First-principles data

| Compound | Symmetry | System | Theory | Remark | Result | lab value |
|---|---|---|---|---|---|---|
| RbKNaAs | P63mc | - | r2SCAN0 | - | calculated Eg 1.5 eV | - |
| Mo₅Sc | C2/m | +1.5% biaxial strain in the (001) plane, other dimensions held | WC | - | calculated Eg 0.0 eV | - |
| Na₂O₆TeTi | R3 | -2.4% biaxial strain in the (0001) plane | r2SCAN meta-GGA | without LO-TO splitting | ω_max(Γ) 728 cm^-1 | - |
| LaLu₂Zn | P4mm | - | r2SCAN meta-GGA | - | ab-plane electron-phonon resistivity at 300 K 64.38 micro-ohm cm; c-axis ρe-ph at 300 K 121.7 micro-ohm cm; electron-phonon coupling strength λ 0.523; conduction-electron mean free path at 300 K 2.713 nm | - |
| MgO₈Sc₄Zn | R3m | - | PET-MAD-S 1.6 (machine-learned potential) | without LO-TO splitting | ω_max(Γ) 677 cm^-1 | - |
| chalcopyrite GeMgP₂ | - | +1.6% uniaxial strain along [001] | DFT (PBEsol) | - | strain energy 0.658 meV per atom; uniaxial normal stress (compression negative) 0.618 GPa | - |
| CdSSeZn | P3m1 | - | HSE06 hybrid DFT | - | calculated Eg 2.2 eV | Cd0.5Zn0.5S0.5Se0.5 (wurtzite, P63mc): band gap 2.45 eV (film, 300 K, optical transmission) |
| CuOSc₂ | R3m | +1.5% biaxial strain in the (0001) plane | HSE06 hybrid DFT | - | average DOS within approximately ±0.2 eV of the Fermi level 0.519 states/eV per atom; mean Fermi speed 2.889 10⁵ m/s; strain energy 4.424 meV per atom; average in-plane normal stress (+ tensile, − compressive) 3.106 GPa | - |
| Ag₃As₁₁ | Cm | +2% biaxial strain in the (001) plane, other dimensions held | HSE06 hybrid DFT | - | mean nearest-neighbour distance 2.485 Å; shortest Ag–X distance (X in the first shell) 2.643 Å; largest Ag–ligand distance in the first coordination shell 2.818 Å | - |
| AlCuLiSc | F4̄3m | - | HSE12s | - | average DOS within approximately ±0.2 eV of the Fermi level 0.147 states/eV per atom; Hill shear modulus 64.14 GPa; modulus of elasticity (Hill average) 151.3 GPa; second-order elastic constant C11 137.4 GPa; second-order elastic constant C12 49.39 GPa; second-order elastic constant C44 82.58 GPa | - |
| Ir₃Nb | Pm3̄m | +2% uniaxial strain along [110] | PET-MAD-S 1.6 (machine-learned potential) | - | V/N 15 A^3/atom | unstrained Ir3Nb (Pm-3m): volume 14.75 Å³/atom (diffraction) |
| GaN | R3m | -1.6% biaxial strain in the (0001) plane | HSE06 hybrid DFT | - | calculated Eg 3.2 eV | unstrained GaN (hexagonal): band gap 3.4 eV (298 K, direct, approximate) |
| delafossite AgAlO2 | R-3m | - | RPA@r2SCAN | - | formation energy from the elements -2.2 eV/atom | - |
| AlGa₂In₂Sb₅ | I4̄m2 | - | HISS | - | calculated Eg^dir 1.168 eV; hole effective mass mh* harmonically averaged over directions 0.129 m₀ | - |
| Au₅Hf | P6̄2m | - | OFR2 | - | average DOS within approximately ±0.2 eV of the Fermi level 0.517 states/eV per atom | - |
| BeBi₄CdSn₂ | I4̄ | - | PET-OMAD-S (machine-learned potential) | - | V/N 34 A^3/atom | - |
| CdPb₂SnTe₄ | P4mm | - | HSE06 hybrid DFT | - | calculated Eg 0.0 eV | - |
| BF₄Li | Cmcm | - | DFT (PBEsol) | - | formation energy from the elements -3.0 eV/atom | BF4Li (orthorhombic): formation enthalpy -1876 kJ/mol, or -3.241 eV/atom (298.15 K) |
| Al₄Ca₂S₇Se | Pm | - | PET-OMAD-S (machine-learned potential) | - | V/N 22 A^3/atom | - |
| CH₅NO₂ | Pc | - | r2SCAN+D3(BJ) | without LO-TO splitting | ω_max(Γ) 3244 cm^-1 | - |
| CoHfRuSi | F4̄3m | - | PBEsol+SOC | - | average DOS within approximately ±0.2 eV of the Fermi level 0.455 states/eV per atom; largest local magnetic moment (spin contribution) 0.789 μB; magnitude of the largest atomic orbital magnetic moment 0.029 μB | - |
| LaAlTe2 | Pm | -2.4% uniaxial strain along [001] | HSE06 hybrid DFT | - | largest Al–ligand distance in the first coordination shell 2.831 Å; average transverse strain 0.630 % | - |
| SrNiSeO6 | P312 | at 2 GPa | revTPSS | - | V/N 12 A^3/atom | - |
| AlAu | Pm3̄m | - | DFT (PBEsol) | without LO-TO splitting | ω_max(Γ) 161 cm^-1 | - |